- erbium phosphate (space group #141): HSE06 formation energy -3.21 eV per atom; vs experiment: formation enthalpy = -1985 kJ/mol, or -3.429 eV/atom (powder, 298 K, oxide-melt drop solution calorimetry)
- sillenite-type bismuth silicon oxide: HSE06+D3 elastic constant C33 148 GPa, elastic constant C44 28.9 GPa, elastic constant C66 28.9 GPa; vs experiment: C44 = 25 GPa (cubic, single crystal)
- PbAg7P3S12 (space group #14): SCAN lattice constant a 10.835 Å, lattice constant b 9.868 Å, lattice constant c 21.299 Å, cell angle β 118.97 degrees
- Ruddlesden-Popper Sr2TiO4 (space group I4/mmm): HSEsol lattice constant a 3.849 Å, lattice constant c 12.436 Å; vs experiment: a = 3.88, c = 12.6 Å (K2NiF4 type, X-ray diffraction)
- NaCl-type gadolinium nitride: PBE formation energy -1.55 eV per atom; vs experiment: formation enthalpy = -331 kJ/mol, or -1.72 eV/atom (rock salt)
- defect chalcopyrite mercury indium selenide: optB86b-vdW lattice constant a 5.891 Å, lattice constant c 11.638 Å; vs experiment: a = 5.764, c = 11.8 Å (defect chalcopyrite, 298 K)
- Cd4As2Br3 (space group Pa-3): optB86b-vdW calculated least direct gap 1.00 eV
- body-centered cubic silver phosphate: AM05 volume 13.5 Å³ per atom; vs experiment: volume = 13.68 Å³/atom (diffraction)
- tetragonal thallium monoselenide, structure relaxed with r2SCAN+rVV10: QSGW calculated least direct gap 1.65 eV; vs experiment: smallest direct gap = 1.05 eV (along c, polarised optical measurement)
- samarium aluminate (space group #62): r2SCAN0 volume 10.3 Å³ per atom; vs experiment: volume = 10.46 Å³/atom (diffraction)
- wurtzite-stannite MgCu2SiS4, using the r²SCAN-relaxed structure: DD-RSH-CAM with spin-orbit coupling calculated least direct gap 3.82 eV; vs experiment: band gap = 3.2 eV (powder, UV/Vis/NIR diffuse reflectance)
- AuTeI (space group P21/c): r2SCAN formation energy -0.16 eV per atom
- defect chalcopyrite HgGa2S4 (space group I-4), on the r2SCAN structure: r2SCAN0 calculated least direct gap 3.56 eV; vs experiment: smallest direct gap = 2.84 eV
- karelianite (vanadium sesquioxide): LAK isotropic shear modulus 101 GPa, isotropic Young's modulus 261 GPa, isotropic Poisson's ratio 0.292, elastic constant C11 336 GPa, elastic constant C12 137 GPa, elastic constant C13 151 GPa; vs experiment: shear modulus = 80.18 GPa (α-Al2O3 type (trigonal), single crystal, 273 K, Hill average, ultrasonic pulse), Poisson's ratio = 0.294 (α-Al2O3 type (trigonal), single crystal, 298 K, Hill average, ultrasonic pulse), C11 = 216 GPa (trigonal, single crystal, 293 K, ultrasonic), C12 = 71 GPa (trigonal, single crystal, 293 K, ultrasonic), C13 = 148 GPa (trigonal, single crystal, 293 K, ultrasonic)
- CoLaGe3 (space group #107): vdW-DF-cx volume 18.2 Å³ per atom; vs experiment: volume = 18.67 Å³/atom (diffraction)
- perovskite potassium copper fluoride (space group #140): BEEF-vdW (remark: in its own antiferromagnetic order) magnetic moment 0.00 μB per atom
- MnFe2Si (space group #225): r2SCAN formation energy -0.18 eV per atom
- monoclinic ZrO2 (space group P21/c): vdW-DF-cx, Reuss's bound, as under hydrostatic pressure bulk modulus 140 GPa; vs experiment: bulk modulus = 187 GPa (single crystal, average of single-crystal elastic constants from Brillouin scattering)
- TlCl (space group Pm-3m): PBEsol lattice constant a 3.769 Å; vs experiment: a = 3.845 Å (single crystal)
- wurtzite CdS (space group P63mc): revTPSS isotropic shear modulus 15.1 GPa, isotropic Young's modulus 41.6 GPa, isotropic Poisson's ratio 0.375, elastic constant C11 77.1 GPa, elastic constant C12 48.0 GPa, elastic constant C13 41.4 GPa; vs experiment: shear modulus = 15 GPa, Young's modulus = 45 GPa, Poisson's ratio = 0.38 (hexagonal, 293 K, polycrystal average from single-crystal data), C11 = 85.65 GPa (hexagonal, single crystal, 298 K), C12 = 58.1 GPa (hexagonal, single crystal), C13 = 47.5 GPa (hexagonal, single crystal, 298 K)
- Fe14Y2B (space group #136): PBE+D3 lattice constant a 8.625 Å, lattice constant c 11.779 Å; vs experiment: a = 8.76, c = 12.03 Å
- 3R-copper indium oxide: r2SCAN+D3 (remark: without LO-TO splitting) highest zone-center phonon 679 cm⁻¹; vs experiment: highest zone-centre phonon = 678 cm⁻¹ (3-layer polytype, powder, Raman)
- InSmBa2Se5 (space group #36), structure relaxed with r2SCAN+rVV10: LC-ωPBE (remark: 4f levels left out) calculated least direct gap 6.54 eV
- thortveitite-type Mn2P2O7 (space group C2/m): PBE+D3 (remark: D3 may have made this false) static dielectric constant 11.7; vs experiment: static permittivity = 7.34 (powder, microwave dielectric measurement)
- yttrium gallium garnet (Y3Ga5O12): PBE0 isotropic shear modulus 91.0 GPa, isotropic Young's modulus 232 GPa, isotropic Poisson's ratio 0.278, elastic constant C11 287 GPa, elastic constant C12 118 GPa, elastic constant C13 118 GPa; vs experiment: shear modulus = 92 GPa (garnet, single crystal, average from measured elastic constants, Brillouin scattering), Young's modulus = 235 GPa (garnet, single crystal, average from measured elastic constants, Brillouin scattering), Poisson's ratio = 0.28 (garnet, single crystal, average from measured elastic constants, Brillouin scattering), C11 = 290.3 GPa (ultrasonic velocities), C12 = 117 GPa (garnet)
- alpha-SnSe (space group Pnma): PBEsol lattice constant a 11.434 Å, lattice constant b 4.153 Å, lattice constant c 4.361 Å; vs experiment: a = 11.48, b = 4.15, c = 4.43 Å (orthorhombic Pnma layered, ceramic, 300 K, Pnma setting, XRD, on the paper's own axes)
- marcasite iron ditelluride: MS2 volume 20.8 Å³ per atom; vs experiment: volume = 21.44 Å³/atom (diffraction)
- C15 ScIr2 (space group Fd-3m): HSEsol formation energy -0.81 eV per atom; vs experiment: formation enthalpy = -199 kJ/mol (by direct synthesis calorimetry)
- PtSe2 (space group P-3m1): HSEsol highest phonon at Γ with LO-TO splitting 245 cm⁻¹
- TiAg2Cs2S4 (space group #132): MS2 volume 27.9 Å³ per atom; vs experiment: volume = 27.35 Å³/atom (153 K, diffraction)
- sanmartinite (zinc tungstate): PBEsol, harmonic, on the crystal relaxed again in that highest phonon at Γ with LO-TO splitting 880 cm⁻¹
- double perovskite lanthanum magnesium titanate: r2SCAN+D3 static dielectric constant 30.8; vs experiment: static permittivity = 27 (polycrystal, microwave parallel-plate resonator)